Computed values

Formula & Symmetry & Case & Theory & Remark & Work function Φ [eV] & experiment \\
\hline
TaNbWC3 & Imm2 & (010) surface, 8.9 Å film & RPBE & - & 3.65 & - \\
ScVSi$_{4}$(110) surface & F222 & 8.4 Å thick film & revPBE & - & 3.65 & - \\
Cu & Fm-3m & (111) surface, 12.6 Å film & r²SCAN & - & 4.80 & work function 4.88 eV (fcc, single crystal, (111) face) \\
Ni2AuSn & - & (110) film, about 9 Å thick, with Si for the outermost Sn & PBEsol & - & 5.11 & - \\
TaRu$_{3}$(111) surface & Pm$\bar{3}$m & 6.7 Å thick film & PBEsol & - & 4.85 & - \\
Ta$_{2}$NbRu$_{3}$(110) surface & P4/mmm & 8.7 Å thick film & PW91 & - & 4.27 & - \\
SiO$_{2}$ & - & (110)-oriented slab, approx. thickness 9 Å, Se instead of the outermost O & optB88-vdW & - & 3.35 & - \\
Zr$_{2}$NbCN$_{2}$(010) surface & Imm2 & 6.8 Å thick film & LDA & - & 3.17 & - \\
Sr2CuO3 & Immm & (001) surface, 18.8 Å film & PBE & - & 2.00 & - \\
Co$_{2}$PtPd(110) surface & Pmmm & 4.4 Å thick film & PBE & - & 5.12 & - \\
rutile MoO$_{2}$(001) surface & P4$_{2}$/mnm & 7.9 Å thick film & PBEsol & - & 4.05 & MoO2 (P21/c): work function 5.9 eV (photoemission spectroscopy) \\
WC-type NbN & P-6m2 & (11-20) surface, 4.4 Å film & PBE & - & 3.77 & NbN (phase not stated): work function 3.92 eV \\
TaNbN2 & P-6m2 & (11-20) surface, 8.9 Å film & optB88-vdW & - & 4.28 & - \\
TiCo(110) surface & Pm$\bar{3}$m & 6.2 Å thick film & PBEsol & - & 4.25 & - \\
Mg$_{10}$CdPb(10$\bar{1}$0) surface & P$\bar{6}$2m & 9.5 Å thick film & LDA & - & 3.10 & - \\
rock salt TiC(001) surface & Fm$\bar{3}$m & 6.4 Å thick film & vdW-DF-C09 & doubtful & 4.41 & work function 3.8 eV ((001) face, experiment quoted from Oshima et al.) \\